DFT results

tetragonal Ta3AuZn2 [P4/mmm, tetragonal] by r2SCAN meta-GGA (remark: without LO-TO splitting) -> highest zone-center phonon frequency 234 cm-1
CaMgAg4Se8 [I-4] by r2SCAN meta-GGA -> computed band gap 0.0 eV
monoclinic SrTiP2O8 [C2/m, monoclinic], fixed SrHfP2O8 cell by HISS -> computed smallest direct gap 4.980 eV
orthorhombic YZr3 [Pmm2, orthorhombic] by HSE06 hybrid DFT -> computed band gap 0.0 eV
L10 AuPd by EAM (force field) (remark: doubtful: it relaxed to a cell whose proportions differ from the given one's by over 8%) -> volume 16 Å³/atom
cubic NbCo5 [F-43m, cubic], 6 GPa by optB86b-vdW -> volume 11 Å³/atom
rhombohedral Sc2YAl2N5 [R3m, rhombohedral], -1.5% biaxial strain parallel to (0001) by HSE06 hybrid DFT (remark: without LO-TO splitting) -> highest zone-center phonon frequency 757 cm-1
hexagonal LiSrP [P-6m2, hexagonal], -2.4% biaxial strain parallel to (11-20) by DFT-LDA -> lowest optical phonon at the zone centre (negative if imaginary) 151.3 cm⁻¹
tetragonal Zr2PdAuCu2In2 [P-4m2, tetragonal] by DFT (PBEsol) -> lowest optical phonon at the zone centre (negative if imaginary) 37.81 cm⁻¹, resistivity from phonons at 300 K (in the basal plane) 20.33 μΩ cm, resistivity from phonons at 300 K (along c) 21.82 μΩ cm, electron-phonon coupling constant λ 0.248, electrons' mean free path at 300 K 10.55 nm
K2ThI2Br4 [C2/m] by LDA (VWN) (remark: doubtful: it includes the strain energy of another functional's geometry) -> energy of mixing from K2ThI6 and K2ThBr6 in the P-31m structure 0.122 meV/atom
rhombohedral PtNi [R-3m, rhombohedral], fixed CuNi cell by TM -> net magnetic moment 0.4 μB/atom; vs experimental value: unstrained PtNi (disordered, Fm-3m): saturation moment per atom = 0.25 μB (disordered, vibrating sample magnetometer)
rhombohedral BaIn2PbO6 [R-3, rhombohedral] by DFT (PBEsol) -> formation energy -1.7 eV/atom
hexagonal MoSi2, -1.2% biaxial strain parallel to (10-10) by PET-OMat-S+D3(BJ) (machine-learned potential) (remark: without LO-TO splitting) -> highest zone-center phonon frequency 454 cm-1; vs experimental value: unstrained MoSi2 (I4/mmm): highest zone-centre phonon = 440 cm⁻¹ (Raman scattering)
orthorhombic TaNb2P5 [Cmc21, orthorhombic] by r2SCAN meta-GGA -> formation energy -0.4 eV/atom
rhombohedral Mg4LiAg2 [R-3m, rhombohedral] by DFT (PBEsol) -> lowest optical phonon at the zone centre (negative if imaginary) 63.82 cm⁻¹, resistivity from phonons at 300 K (in the basal plane) 5.905 μΩ cm, resistivity from phonons at 300 K (along c) 11.81 μΩ cm, electron-phonon coupling constant λ 0.268, electrons' mean free path at 300 K 18.33 nm
Be4IrIn [F-43m] by r2SCAN meta-GGA -> density 8.879 g/cm³, mean distance to the nearest neighbour 2.362 Å, lattice constant a 6.355 Å, mean distance from the In site to its 16 nearest neighbours 2.666 Å